Simulation summary

When RhCu [Cmmm] is calculated with PET-OMat-S (machine-learned potential) (remark: without LO-TO splitting), the highest phonon wavenumber at q = 0 (without LO–TO splitting) is 245 cm^-1.
We ran DFT (PBEsol) on CoSe [P63/mmc] (at 6 GPa) (remark: without LO-TO splitting) and found that its highest phonon wavenumber at q = 0 (without LO–TO splitting) is 277 cm^-1.
We ran GFN1-xTB (tight binding) on TiC [P3m1] (remark: doubtful: it relaxed to a cell whose proportions differ from the given one's by over 8%; without LO-TO splitting) and found that its highest phonon wavenumber at q = 0 (without LO–TO splitting) is 1203 cm^-1.
We ran DFT (r2SCAN) on Au2GeP2 [Cmcm] (keeping the Au2PbP2 lattice) (remark: without LO-TO splitting) and found that its highest phonon wavenumber at q = 0 (without LO–TO splitting) is 520 cm^-1.
When cubic LaAlO3 [Pm-3m] (-1% biaxial strain in the (111) plane) is calculated with DFT (PBEsol) (remark: without LO-TO splitting), the highest phonon wavenumber at q = 0 (without LO–TO splitting) is 699 cm^-1.
We ran DFT (PBE) on K2TaSbO6 [Fm-3m] (remark: without LO-TO splitting) and found that its highest phonon wavenumber at q = 0 (without LO–TO splitting) is 838 cm^-1.
When MgZnSSe [R3m] (keeping the CdZnSSe lattice) is calculated with DFT (PBEsol) (remark: without LO-TO splitting), the highest phonon wavenumber at q = 0 (without LO–TO splitting) is 322 cm^-1.
We ran DFT (PBEsol) on TlCuO [Cmme] (remark: without LO-TO splitting) and found that its highest phonon wavenumber at q = 0 (without LO–TO splitting) is 761 cm^-1.
When ZrHfMoSi6 [P2] is calculated with MACE-MPA-0 (machine-learned potential) (remark: without LO-TO splitting), the highest phonon wavenumber at q = 0 (without LO–TO splitting) is 352 cm^-1.
When InGaSb2 [P3m1] is calculated with DFT (PBEsol) (remark: without LO-TO splitting), the highest phonon wavenumber at q = 0 (without LO–TO splitting) is 204 cm^-1.
When Ga2SeS [R3m] (applied [1-100]–[0001] shear of +3.38%) is calculated with PBE+D3(BJ) (remark: without LO-TO splitting), the highest phonon wavenumber at q = 0 (without LO–TO splitting) is 331 cm^-1. When unstrained GaSe0.5S0.5 (alloy, layered hexagonal, P63/mmc) is measured, the highest zone-centre phonon is 340 cm⁻¹ (Raman spectroscopy).
When chalcopyrite AgAlSe2 [I-42d] ((110)-plane biaxial strain: -1.5%) is calculated with PET-MAD-S 1.6 (machine-learned potential) (remark: without LO-TO splitting), the highest phonon wavenumber at q = 0 (without LO–TO splitting) is 364 cm^-1.
We ran DFT (PBEsol) on zinc-blende AlP [F-43m] (+1.6% uniaxial strain along [110], other dimensions held) (remark: without LO-TO splitting) and found that its highest phonon wavenumber at q = 0 (without LO–TO splitting) is 429 cm^-1. Experimentally, unstrained AlP (F-43m) has a zone-centre TO phonon of 13.2 THz.
When ScCoO3 [R-3c] is calculated with PET-OMat-S (machine-learned potential) (remark: without LO-TO splitting), the highest phonon wavenumber at q = 0 (without LO–TO splitting) is 709 cm^-1.
We ran PET-OMAD-S (machine-learned potential) on ZrMo3C2N2 [P-3m1] (remark: without LO-TO splitting) and found that its highest phonon wavenumber at q = 0 (without LO–TO splitting) is 703 cm^-1.
When SiGe [I-4m2] (+2% uniaxial strain along [110]) is calculated with MACE-MPA-0 (machine-learned potential) (remark: without LO-TO splitting), the highest phonon wavenumber at q = 0 (without LO–TO splitting) is 411 cm^-1. In the lab, Si0.5Ge0.5 (diamond-type random alloy, Fd-3m) shows a highest zone-centre phonon of 490 cm⁻¹ (film, 300 K, Raman scattering).